crystal, space group, case, method, remark, result, experiment
HfZrN2, "P4/mmm, tetragonal", -, SevenNet-0 (machine-learned potential), without LO-TO splitting, highest phonon wavenumber at q = 0 (without LO–TO splitting) 370 cm-1, -
divanadium pentoxide (V2O5), -, "nanosheet, uniaxially strained by +3% along a shortest lattice vector", LDA, -, ionization potential 9.03 eV, -
VNi3Si8, "Cmmm, orthorhombic", -, PET-OMat-S (machine-learned potential), -, lowest optical phonon frequency at Γ (imaginary shown as negative) -50.73 cm-1, -
niobium monoarsenide (NbAs), "I41md, tetragonal", -, SevenNet-l3i5 (machine-learned potential), -, "elastic stiffness constant C44 73.72 GPa; VRH Poisson's ratio 0.323; polycrystalline longitudinal sound velocity 5.918 km s⁻¹; speed of sound (shear waves, polycrystal) 3.024 km s⁻¹; ΘD (elastic) 386.0 K", "Debye temperature 450 K (Weyl semimetal phase, single crystal, calorimetric, thermal relaxation calorimetry)"
CdZnSSe, P3m1, -, PBE+D3(BJ), -, electron effective mass 0.11 mₑ, -
CsFeSnO4, "Imm2, orthorhombic", -, PBE+U, -, unit cell dimension a 6.161 Å; b-axis lattice constant 9.250 Å; c 10.59 Å, -
Ti3CoSi3Ge, Pm, -, PBE, -, cell volume per atom 14.5 Å3/atom, -
Pb2TeS, "R-3m, rhombohedral", uniaxially strained by +1% along [11-20], mBJ, -, computed minimum vertical band gap 1.026 eV, -
HfZrTi2Si2Ge2, "Pm, monoclinic", "-3% biaxial strain in (100), no Poisson relaxation", r²SCAN, -, computed Eg 0.00 eV, -
SiGe, "Imm2, orthorhombic", -, PET-MAD-S 1.6 (machine-learned potential), -, heat of formation 0.00 eV atom⁻¹, -
SnSi2CGe2, P3m1, -1% uniaxial strain along [0001], r²SCAN, -, cell volume per atom 19.4 Å3/atom, -
W4SeS7, "R3m, rhombohedral", (0001)-plane biaxial strain: -0.5%, PBE+D3(BJ), -, ε(0) 12.0, -
aluminium (Al), "R-3m, rhombohedral", -, PBEsol, -, cell volume per atom 23.2 Å3/atom, Al (Fm-3m): volume 16.41 Å³/atom (diffraction)
Nb2MoVO8, "Pm, monoclinic", -, revTPSS, -, electronic density of states near the Fermi level (within about 0.4 eV) 0.477 states/eV per atom; spin polarization around the Fermi energy 20.96 %; maximum local spin moment 1.467 μB, -
Nb6CN2, P-31c, -, MACE-MPA-0 (machine-learned potential), -, cell volume per atom 13.9 Å3/atom, -
Fe3Co2Ni, "P2/m, monoclinic", (100)-plane biaxial strain: +1%, PBE, -, cell volume per atom 11.6 Å3/atom, -
Pd8PI, "P-4, tetragonal", -, PET-MAD-S 1.6 (machine-learned potential), -, lowest optical phonon frequency at Γ (imaginary shown as negative) 47.23 cm-1, -
B2 thallium monochloride, -, -, PBE, -, unit cell dimension a 3.897 Å; D_calc 6.731 g/cm³; mean NN distance 3.375 Å, "a = 3.83 Å (CsCl type, 298 K), density 7004 kg/m³ (303 K)"
alpha-trigermanium tetranitride, -, -, r²SCAN, -, cell volume per atom 12.4 Å3/atom, -
InScSi2O7, "C2, monoclinic", -, PBEsol, -, mean In-site bond distance (CN = 6) 2.180 Å, -
Fe2Ni2N, "Cmmm, orthorhombic", -, LDA, -, net magnetic moment μ 0.89 μB per atom, -
SnSi5, "P3m1, trigonal", -, PBEsol, -, cell volume per atom 22.3 Å3/atom, -
NaAg3I4, "P-43m, cubic", (001)-plane biaxial strain: +1.5%, GFN1-xTB (tight binding), -, cell volume per atom 37.1 Å3/atom, -
Ti2GeSi3, C222, "+2.4% uniaxial strain along [001], other dimensions held", PBE, -, mean NN distance 2.572 Å; shortest Ge–neighbor distance in the first coordination shell 2.580 Å; maximum first-shell bond length around germanium 2.900 Å, -